At the r2SCAN meta-GGA level, Dy2HfS5 [Pnma] shows a bulk modulus K of 94 GPa.

According to r2SCANh, kesterite Ag2ZnSiSe4 has a cell volume per atom of 24.1 Å³ per atom.

At the r2SCAN meta-GGA level, ThNiAg [P-62m] shows a ρ_calc of 11.02 g/cm3, a decomposition energy ΔEd (compound minus competing phases) of 72 meV atom⁻¹, an atomization energy per atom of 4.75 eV per atom and a DOS at the Fermi level of 0.56 per eV per atom.

At the r2SCAN+rVV10 level, LiBC4N4 [P-43m] shows a ρ_calc of 1.24 g/cm3, a decomposition energy ΔEd (compound minus competing phases) of 464 meV atom⁻¹ and an atomization energy per atom of 5.82 eV per atom. Experimentally, it has a density of 1.228 g/cm³ (cubic, calculated from X-ray cell).

At the r2SCAN meta-GGA level, Sc2TiN3 [I4/mmm] shows a formation energy of -2.09 eV per atom.

According to DD-RSH-CAM with spin-orbit coupling, Tl2Te3 [C2/c] has a computed band gap of 0.79 eV. In the lab, Tl2Te3 (C2/c) shows a band gap of 0.7 eV.

According to AMSET (on r2SCAN's bands), Dy9Al5S21 [R3] (wavelength: 270, thickness: 2000, diameter: 80, bias: 5, gap: HSE06, bands: semilocal) has an electron drift mobility in the photodiode of 8.0 cm²/Vs and a μh (photodiode) of 14.1 cm²/Vs.

According to r2SCAN, static, by perturbation theory, RbNa2YI6 [C2] has a max. static d_eff (all polarizations parallel) of 1.51 pm/V and a powder-averaged static SHG coefficient of 1.02 pm/V.

At the r2SCAN meta-GGA level, Mg2Cu3Zn [R-3m] shows a formation energy of -0.18 eV per atom.

At the G0W0@r2SCAN (with r2SCAN's spin-orbit coupling added) level, YTa3O9 [P21/m] shows a computed smallest direct gap from G0W0 with spin-orbit coupling of 4.50 eV and a lowest direct bandgap relative to the fundamental bandgap (one-shot GW with spin-orbit interaction) of 0.18 eV.

According to r2SCAN meta-GGA, Ag2NiO2 [C2/m] has a cell volume per atom of 11.9 Å³ per atom. Experiment gives it a volume of 11.82 Å³/atom (diffraction).

According to r2SCAN+rVV10, Ga2S [P-3m1] has a formation energy of -0.27 eV per atom.